Calculated properties

Crystal & Space group & System & Theory & Remark & Result & measured \\
\hline
L12 TiCo$_{3}$ & Pm$\bar{3}$m & - & DFT-PBEsol & - & volume per atom 11.1 A^3/atom & volume = 11.38 Å³/atom (diffraction) \\
Rb2AgSbCl6 & Fm-3m & +2.4% biaxial strain in the (111) plane, other dimensions held & DFT (LDA) & doubtful & conduction-band effective mass 0.35 m₀ & - \\
Ca$_{2}$In$_{2}$O$_{5}$ & C2/c & - & DFT-r2SCAN & - & orientationally averaged effective hole mass (harmonic average) 0.756 m₀; G$_{H}$ 51.20 GPa; Young's modulus E in the Hill approximation 134.0 GPa; E − E(Ima2) 75.33 meV/atom; ν$_{H}$ 0.309 & - \\
MgAs$_{2}$O$_{6}$ & P4$_{2}$/mnm & - & DFT-r2SCAN & doubtful: it includes the strain energy of another functional's geometry & formation energy per atom -1.71 eV per atom & - \\
VAg$_{3}$ & Pm$\bar{3}$m & +1% uniaxial deformation along [111], cell otherwise fixed & PW91 & - & density of states within about 0.2 eV of the Fermi energy 0.709 states/eV per atom; ⟨v$_{F}$⟩ 3.346 10⁵ m/s; spin polarisation near the Fermi level 33.78 %; largest atomic spin magnetic moment 2.628 μB & - \\
VSnS$_{3}$Se & P3m1 & - & PBE+D3(BJ) & - & unit-cell parameter a 3.513 Å; c-axis length 11.53 Å; mass per unit volume 4.644 g/cc; ⟨d$_{NN}$⟩ 2.499 Å; smallest first-neighbour distance of selenium 2.657 Å; longest Se bond length in the first coordination shell 2.657 Å & - \\
Ba2CoWO6 & No. 225 & -0.75% biaxial strain in the (001) plane & PET-OMat-S (machine-learned potential) & - & energy difference ΔE with respect to the unstrained lattice 0.661 meV/atom; half-trace of the in-plane stress tensor (compression negative) -1.002 GPa & - \\
LiNO3 & R-3c & - & DFT-PBEsol & without LO-TO splitting & ω$_{max}$(Γ) 1410 cm-1 & highest zone-centre phonon = 1385 cm⁻¹ (single crystal, polarized Raman spectroscopy) \\
tetragonal tungsten silicide & - & -2.4% [110] uniaxial strain & DFT-PBEsol & - & avg. transverse strain ε$_{T}$ 0.355 % & - \\
yttrium sesquioxide (Y$_{2}$O$_{3}$) & P$\bar{4}$2$_{1}$c & (110) biaxial strain, ε = +0.8% & DFT-PBEsol & - & volume per atom 17.7 A^3/atom & unstrained Y2O3 (Ia-3): volume = 14.89 Å³/atom (diffraction) \\
ordered MgS$_{0.25}$Se$_{0.25}$Te$_{0.5}$ & P4/mmm & - & DFT-PBE & - & volume per atom 23.2 A^3/atom & - \\
layered hexagonal scandium(III) nitride & - & - & revPBE & - & lowest Γ-point phonon frequency excluding acoustic modes (imaginary reported as negative) 206.8 cm-1 & - \\
PbZnSe2 & R-3m & - & MACE-MPA-0 (machine-learned potential) & - & formation energy per atom -0.46 eV per atom & - \\
HfNb$_{7}$C$_{2}$N$_{6}$ & Pmm2 & - & DFT-PBE & - & unit-cell parameter a 4.424 Å; lattice parameter b 4.431 Å; c-axis length 9.013 Å; mass per unit volume 8.804 g/cc; ⟨d$_{NN}$⟩ 2.211 Å; smallest first-neighbour distance of hafnium 2.214 Å & - \\
CuInSiO$_{4}$ & I2$_{1}$2$_{1}$2$_{1}$ & under an applied pressure of 3 GPa & SCAN & - & density of states within about 0.4 eV of the Fermi energy 0.349 states/eV per atom & - \\
nickel (Ni) & - & (111) biaxial strain, ε = +1.5% & DFT-PBEsol & - & density of states within about 0.2 eV of the Fermi energy 1.693 states/eV per atom; ⟨v$_{F}$⟩ 2.797 10⁵ m/s; spin polarisation near the Fermi level -79.61 %; largest atomic spin magnetic moment 0.620 μB; energy difference ΔE with respect to the unstrained lattice 6.169 meV/atom; half-trace of the in-plane stress tensor (compression negative) 6.380 GPa & unstrained Ni (Fm-3m): ordered moment = 0.6 μB (for Ni, reduced to saturation at 0 K) \\
ordered SrS$_{0.25}$Se$_{0.75}$ & R$\bar{3}$m & +1% [11$\bar{2}$0] uniaxial strain & DFT-PBE & - & c-axis length 43.13 Å; mass per unit volume 4.211 g/cc; ⟨d$_{NN}$⟩ 3.108 Å; smallest first-neighbour distance of strontium 3.063 Å; longest Sr bond length in the first coordination shell 3.147 Å; avg. transverse strain ε$_{T}$ -0.254 % & - \\
pyrochlore cadmium pyrotantalate & - & - & DFT-PBE & - & mass per unit volume 8.017 g/cc; ⟨d$_{NN}$⟩ 2.063 Å; unit-cell parameter a 10.50 Å; mean Ta-site bond distance (CN = 6) 1.985 Å & a = 10.376 Å (cubic, romeite type) \\
alpha-Ta5Si3 & I4/mcm & +0.5% biaxial strain in the (001) plane & DFT (LDA) & - & unit-cell parameter a 6.510 Å; c-axis length 11.71 Å; mass per unit volume 13.24 g/cc; ⟨d$_{NN}$⟩ 2.547 Å; smallest first-neighbour distance of silicon 2.400 Å; longest Si bond length in the first coordination shell 2.928 Å & unstrained Ta5Si3 (I4/mcm): density = 13.06 g/cm³ (X-ray); unstrained Ta5Si3 (β, W5Si3 type, I4/mcm): a = 9.88, c = 5.06 Å \\
YTi$_{2}$Pb$_{2}$Sb & P4mm & under an applied pressure of 2 GPa & MACE-MPA-0 (machine-learned potential) & - & volume per atom 25.6 A^3/atom & - \\
Al$_{4}$Hf$_{3}$C$_{6}$ & R$\bar{3}$m & (0001) biaxial strain, ε = +0.75% & DFT-PBEsol & - & volume per atom 11.9 A^3/atom & - \\
Ba2FeSnO6 & P4/mmm & -2.25% uniaxial strain along [001], other dimensions held & PET-OMat-S (machine-learned potential) & - & energy difference ΔE with respect to the unstrained lattice 5.071 meV/atom; stress along the uniaxial loading direction (positive for tension) -5.327 GPa & - \\
MoW2N3 & I4/mmm & - & DFT-PBE & - & density of states within about 0.2 eV of the Fermi energy 0.313 states/eV per atom; G$_{H}$ 170.7 GPa; Young's modulus E in the Hill approximation 438.9 GPa; elastic stiffness c11 653.0 GPa; elastic stiffness c12 337.8 GPa; elastic stiffness c13 136.8 GPa & - \\
NbSi4C3Ge2 & P3m1 & - & DFT-r2SCAN & - & computed band gap E$_{g}$ 0.00 eV & - \\
In$_{3}$Se$_{2}$S & - & two-dimensional (2D) nanosheet & HSE06@PBE & doubtful & CBM depth below vacuum 4.26 eV & - \\
τ-Zr$_{2}$Co$_{21}$B$_{6}$ & - & - & DFT-PBE & - & largest atomic spin magnetic moment 1.630 μB & - \\
PbSnSe$_{2}$ & R$\bar{3}$m & - & HSE06@PBE & doubtful: the step to a band edge, which was taken from another method's bands, may not hold here & computed band gap E$_{g}$ 0.00 eV & - \\
In4SbP3 & P-43m & on the lattice of In4SbAs3 & DFT-HSE06 & - & computed band gap E$_{g}$ 0.55 eV & - \\
CuMgO2 & P-6m2, no. 187 & - & DFT (LDA) & - & formation energy per atom -1.82 eV per atom & - \\
WMoSe2Te2 & P-6m2 & +1% biaxial strain in the (0001) plane & r2SCAN+D3(BJ) & - & energy difference ΔE with respect to the unstrained lattice 2.562 meV/atom; half-trace of the in-plane stress tensor (compression negative) 1.858 GPa & - \\
Sc2TaNbO8 & I-4 & - & MACE-MPA-0+D3(BJ) (machine-learned potential) & - & volume per atom 11.0 A^3/atom & - \\
tetragonal chalcocite (dicopper sulfide) & - & - & DFT (LDA) & - & computed band gap E$_{g}$ 0.53 eV & Cu2S (phase not stated): band gap = 1.21 eV \\